r²SCAN predicts that Ag2PbSnCl6 in No. 146 has a static εr of 19.1.
r²SCAN predicts that Lu3Se2SF3 in R32 has a static εr of 19.9.
r²SCAN predicts that Ac4AsPH4Br2 in No. 12 has a static εr of 15.3.
r²SCAN predicts that SrGa2O4 (strontium gallate) in No. 5 has a static εr of 12.5. When SrGa2O4 (phase not stated) is measured, the static permittivity is 9.2 (ceramic, at microwave frequency, sintered at 1275 C).
PBEsol predicts that Zr2Pt2GePb in No. 160 (remark: doubtful) has a static εr of 22.6.
r2SCAN+D4 gives Cs2CaCl2I2 in No. 139 a static εr of 5.9.
PBEsol gives Al4CSO3 in No. 36 a static εr of 8.9.
r²SCAN predicts that α-zinc pyrovanadate (+3% biaxial strain parallel to (001), zero out-of-plane strain) has a static εr of 10.4. In the lab, unstrained Zn2V2O7 (C2/c) shows a static permittivity of 9.67 (polycrystal, microwave dielectric measurement).
r²SCAN gives Ba2LuPO6 in No. 225 a static εr of 20.2.
r2SCAN+D3(BJ) gives KGeO6I in No. 149 (-1.2% [1-100] uniaxial strain) a static εr of 6.7.
r²SCAN gives chalcopyrite lithium indium telluride (+2.4% biaxial strain parallel to (110), zero out-of-plane strain) a static εr of 9.3. Measurements on unstrained LiInTe2 (tetragonal, I-42d) find a static permittivity of 7.9.
PBEsol predicts that ZnCd3As4O14 in No. 5 has a static εr of 14.5.
r²SCAN gives SrGaAlS4 in P4/nbm (on the lattice of SrGaAlSe4) a static εr of 11.2.
r²SCAN gives CdHfN2 in R-3m (+1.6% biaxial strain in the (0001) plane, other dimensions held) (remark: doubtful: two programs disagree under PBEsol) a static εr of 97.5.
PBEsol gives Cd2Al3InO8 in No. 166 a static εr of 10.4.
r²SCAN predicts that ZrGeO4 (zirconium germanate) in No. 88 (biaxial ε∥ = +1.5%, (001) plane) has a static εr of 17.8.